compound; space group; functional; cell volume per atom [Å³ per atom]; lab value
Heusler TiPd₂Al; Fm3̄m; SevenNet-l3i5 (machine-learned potential); 15; -
Sc₂Cu₂Zn₃; C2/m; r²SCAN; 16; -
RhIn₃; Pnma; PET-OMat-S (machine-learned potential); 21; -
Sr₂IrNiO₆; I4/m; GGA-PBEsol; 12; -
Pt₅Ga₃; Pbam; PET-OMat-S (machine-learned potential); 15; Pt5Ga3 (Cmmm): volume = 14.74 Å³/atom (diffraction)
Ta₂Nb₃Fe; Cm; HSE; 17; -
Zn₃BeS₂Te₂; Pm; HSE; 23; -
CoPt4; I4/m; PET-OMat-S (machine-learned potential); 15; -